Compound & Space group & System & Functional & Remark & Result & experiment \\
\hline
Cd$_5$S$_4$Se & R3m, rhombohedral & at 4 GPa & DFT (PBEsol) & - & lowest optical-branch frequency at the BZ center (negative for an imaginary mode) 21.17 cm-1 & - \\
HfNb$_2$Pt & P4$_2$/mmc, tetragonal & - & DFT (PBEsol) & without LO-TO splitting & top zone-centre optical mode 277 cm-1 & - \\
mercury selenide & Pnma, orthorhombic & - & r²SCAN+D4 & - & atomic volume 28.0 Å³/atom & HgSe (F-43m): volume = 28.07 Å³/atom (diffraction) \\
InHAt2 & P63/mmc & - & HSE06+D3(BJ) & - & electronic density of states near the Fermi level (within about 0.2 eV) 0.544 states/eV per atom & - \\